We ran PW91 on SiGe (space group Pmna) (+3% shear strain between [100] and [010]) (remark: without LO-TO splitting) and found that its top optical phonon is 476 cm⁻¹. As measured, Si0.5Ge0.5 (diamond-type random alloy, Fd-3m) has a highest zone-centre phonon of 490 cm⁻¹ (film, 300 K, Raman scattering).
We ran PET-OMat-S (machine-learned potential) on TiO2 (space group P42/nmc) (remark: without LO-TO splitting) and found that its top optical phonon is 625 cm⁻¹. When TiO2 (rutile, P42/mnm) is measured, the highest zone-centre phonon is 826 cm⁻¹ (Raman-active B2g mode).
When SnSi5C6 (space group Cm) is calculated with PET-OMAD-S (machine-learned potential) (remark: without LO-TO splitting), the top optical phonon is 876 cm⁻¹.
We ran PBE+D3(BJ) on ordered GaSe0.5S0.5 (space group P63mc) (-2% strain applied along the [1-100] axis) (remark: without LO-TO splitting) and found that its top optical phonon is 340 cm⁻¹. In experiments on unstrained GaSe0.5S0.5 (alloy, layered hexagonal, P63/mmc), the highest zone-centre phonon is 340 cm⁻¹ (Raman spectroscopy).
When Ti3Al (space group P63/mmc) (shear strain of +3.6% between the [0001] and [1-100] directions) is calculated with PET-MAD-S 1.6 (machine-learned potential) (remark: without LO-TO splitting), the top optical phonon is 312 cm⁻¹.
When Hg3STe2 (space group P3m1) (+0.75% strain applied along the [0001] axis) is calculated with Stillinger-Weber (force field) (remark: without LO-TO splitting), the top optical phonon is 320 cm⁻¹.
We ran GGA-PBEsol on Sc3InGa2N6 (space group P3m1) (-1.2% biaxial strain in the (0001) plane) (remark: without LO-TO splitting) and found that its top optical phonon is 671 cm⁻¹.
We ran MACE-MPA-0 (machine-learned potential) on CsLuTi2O6 (space group P4/mmm) (remark: without LO-TO splitting) and found that its top optical phonon is 801 cm⁻¹.
We ran DFT-LDA on alpha-ZnAl2S4 (remark: without LO-TO splitting) and found that its top optical phonon is 457 cm⁻¹.
We ran r²SCAN on Mg2ZnO3 (space group P-3m1) (-1.5% uniaxial strain along [0001], other dimensions held) (remark: without LO-TO splitting) and found that its top optical phonon is 644 cm⁻¹.
We ran GGA-PBEsol on SrS (space group Fm-3m) (using the SrSe cell parameters) (remark: without LO-TO splitting) and found that its top optical phonon is 140 cm⁻¹. As measured, unstrained SrS (NaCl type, Fm-3m) has a zone-centre TO phonon of 194 cm⁻¹.
When InGaO3 (space group R3c) (+4.5% uniaxial strain along [0001]) is calculated with MACE-MPA-0 (machine-learned potential) (remark: without LO-TO splitting), the top optical phonon is 588 cm⁻¹.
We ran GFN1-xTB (tight binding) on C (space group Fd-3m) (+1% biaxial strain in the (001) plane) (remark: without LO-TO splitting) and found that its top optical phonon is 1303 cm⁻¹. Measurements on unstrained C (diamond, Fd-3m) find a highest zone-centre phonon of 1332 cm⁻¹ (single crystal, Raman).
When Cd2SeTe (space group R3m) is calculated with optB88-vdW (remark: without LO-TO splitting), the top optical phonon is 175 cm⁻¹.
When a 2D sheet of ordered Sb2Se0.5Te2.5 is calculated with GGA-PBE (remark: without LO-TO splitting), the top optical phonon is 175 cm⁻¹.
When Al2PAs (space group R3m) is calculated with r2SCAN+D4 (remark: without LO-TO splitting), the top optical phonon is 427 cm⁻¹.
We ran MACE-MPA-0 (machine-learned potential) on Au5Sb (space group R32) (remark: without LO-TO splitting) and found that its top optical phonon is 110 cm⁻¹.
When SrCl2 (space group Pnnm) (using the CaCl2 cell parameters) is calculated with r²SCAN (remark: without LO-TO splitting), the top optical phonon is 264 cm⁻¹.
When cubic perovskite LaAlO3 ((111) biaxial strain, ε = +1%) is calculated with GGA-PBEsol (remark: without LO-TO splitting), the top optical phonon is 656 cm⁻¹.
We ran WC on 2H-SiC (space group P63mc) (-0.5% strain applied along the [0001] axis) (remark: without LO-TO splitting) and found that its top optical phonon is 832 cm⁻¹. Experiment gives unstrained SiC (3-layer polytype, F-43m) a highest zone-centre phonon of 795 cm⁻¹ (Raman).
We ran PET-MAD-S 1.6+D3(BJ) (machine-learned potential) on ordered InP0.4Sb0.6 (space group R3m) (remark: without LO-TO splitting) and found that its top optical phonon is 321 cm⁻¹.
When Cu2InAlO4 (space group Imm2) is calculated with SevenNet-0+D3(BJ) (machine-learned potential) (remark: without LO-TO splitting), the top optical phonon is 743 cm⁻¹.
We ran SevenNet-l3i5 (machine-learned potential) on Sr3InNbO7 (space group I4mm) (remark: without LO-TO splitting) and found that its top optical phonon is 738 cm⁻¹.
When AlB3P4 (space group P-43m) (+1% uniaxial strain along [111]) is calculated with GGA-PBEsol (remark: without LO-TO splitting), the top optical phonon is 696 cm⁻¹.
We ran SevenNet-0 (machine-learned potential) on CoAlNi (space group P3m1) (remark: without LO-TO splitting) and found that its top optical phonon is 390 cm⁻¹.
When HgZnS2 (space group P3m1) (-0.8% uniaxial strain along [0001]) is calculated with PW91 (remark: without LO-TO splitting), the top optical phonon is 330 cm⁻¹.
We ran vdW-DF-C09 on LiSbOSe (space group R3m) (remark: without LO-TO splitting) and found that its top optical phonon is 348 cm⁻¹.
We ran MACE-MPA-0 (machine-learned potential) on a 2D sheet of ZrSe2 (uniaxial Δa/a_0 = +2.4% at fixed transverse dimensions, with a the shortest lattice vector) (remark: without LO-TO splitting) and found that its top optical phonon is 230 cm⁻¹.
We ran GGA-PBEsol on NiAs-type NiTe (space group P63/mmc) (-3% axial strain along [0001] at fixed cross-section) (remark: without LO-TO splitting) and found that its top optical phonon is 254 cm⁻¹.
We ran EAM (force field) on PtNi2 (space group P-3m1) (remark: without LO-TO splitting) and found that its top optical phonon is 281 cm⁻¹.
When antifluorite K2Te is calculated with GGA-PBE (remark: without LO-TO splitting), the top optical phonon is 108 cm⁻¹.
We ran GGA-PBE on ZrWSi2 (space group P-6m2) (remark: without LO-TO splitting) and found that its top optical phonon is 450 cm⁻¹.